Calculated properties

tetragonal GaMn2Ti in P4/mmm, No. 123; PBEsol (remark: doubtful); mean atomic volume: 13 A^3/atom
tetragonal Co2FeNi in I-4m2, No. 119; PBEsol+DMFT; largest long-lived d-shell local moment in the paramagnetic state: 1.955 μ_B; largest instantaneous d-shell moment m_inst: 2.439 μ_B
orthorhombic C3H20N4S10 in Fmm2, No. 42, pressurized to 0.5 GPa; LDA; computed energy gap: 1.4 eV
orthorhombic Cr3Ti3V2 in Immm, No. 71; r2SCAN; mass density: 6.036 g cm⁻³; ⟨d_NN⟩: 2.423 Å; a: 3.016 Å; b: 4.451 Å; cell parameter along the c axis: 16.45 Å; mean distance d_avg of the 8 nearest atoms from the Cr site: 2.593 Å
tetragonal AuMgPtTa in P4/mmm, No. 123; r2SCAN (remark: doubtful); relative energy vs. P4mm ordering: 19.69 meV atom⁻¹
orthorhombic CO2 in C2221, No. 20; HSE06+BSE; binding energy of the first direct exciton: 1.381 eV; energy of the first bright exciton: 7.878 eV; index of refraction at 589 nm (excitons included): 1.819; vs measured: CO2 (cubic): refractive index 1.4 (at 589 nm, solid CO2)
rhombohedral Al3VZr2 in R-3m, No. 166, spin-restricted; HSE06; DOS near E_F (about ±0.4 eV): 0.611 states/eV per atom
cubic antiperovskite OSiSr3 in Pm-3m, No. 221; MACE-MPA-0 (machine-learned potential); lowest optical-branch frequency at the BZ center (negative for an imaginary mode): 61.00 cm^-1
Ag3CuS2 in I41/a, +1.6% biaxial strain in the (001) plane; SevenNet-0 (machine-learned potential); mean atomic volume: 21 A^3/atom; vs measured: unstrained Ag3CuS2 (I41/amd): volume 18.41 Å³/atom (diffraction)
orthorhombic Co3GeSi in Cmcm, No. 63, moments aligned ferromagnetically; PBEsol; computed energy gap: 0.0 eV
tetragonal F14N2Pd in I4/m, No. 87, biaxial ε_∥ = +3%, (001) plane; HSE06+D3; out-of-plane strain normal to (001): -3.910 %
monoclinic GeIr in P21/c, No. 14; HSE06; enthalpy of formation: -0.4 eV per atom; vs measured: GeIr (Pnma): formation enthalpy -66.21 kJ/mol, or -0.3431 eV/atom (direct synthesis calorimetry)
V10Ru in C2/m; r2SCAN; shortest V–neighbor distance in the first coordination shell: 2.491 Å; d_max from V to its first coordination shell: 2.616 Å
monoclinic Cd3N2 in C2/m, No. 12, with the lattice vectors of Ca3N2; PBEsol; DOS near E_F (about ±0.4 eV): 0.201 states/eV per atom
KU2S6 in Immm; PBEsol (remark: doubtful: the k-mesh, or the interpolation on it, may be too coarse); net magnetization: 0.4 Bohr magnetons per atom
monoclinic CoCu5 in C2/m, No. 12; OFR2; net magnetization: 0.3 Bohr magnetons per atom
orthorhombic CoFeMn2 in Amm2, No. 38, biaxial ε_∥ = -1%, (001) plane; PBEsol; mean atomic volume: 10 A^3/atom
rhombohedral Cl6KNa2Y in R3, No. 146; HSE06; a: 7.154 Å; cell parameter along the c axis: 19.51 Å; mass density: 2.228 g cm⁻³; ⟨d_NN⟩: 2.718 Å; shortest Y–neighbor distance in the first coordination shell: 2.647 Å; d_max from Y to its first coordination shell: 2.649 Å
rhombohedral O3PbTi in R-3c, No. 167; HSE06; optical transition energy (median): 6.999 eV
orthorhombic MoTiV4 in Cmmm, No. 65; HISS; DOS near E_F (about ±0.2 eV): 0.722 states/eV per atom
GaAsO4 in P21/c; PBEsol0; computed smallest valence-to-conduction band gap at the same k-point: 3.727 eV
orthorhombic CNNaO in Cmcm, No. 63; r²SCAN+rVV10; enthalpy of formation: -0.3 eV per atom
monoclinic Mo3Nb2Se10 in Cm, No. 8, biaxial ε_∥ = -2.4%, (001) plane; GFN1-xTB (tight binding) (remark: doubtful: it relaxed to a cell whose proportions differ from the given one's by over 8%); DOS near E_F (about ±0.4 eV): 0.599 states/eV per atom; total energy per atom referenced to zero strain: 9.054 meV atom⁻¹; average in-plane stress (σ_xx + σ_yy)/2 (tensile > 0): -3.605 GPa
monoclinic Co2IrNi8 in C2/m, No. 12, -3% [010] uniaxial strain; BEEF-vdW; DOS near E_F (about ±0.4 eV): 1.290 states/eV per atom; DOS spin polarization near E_F: -49.56 %; largest atomic spin magnetic moment: 1.751 μ_B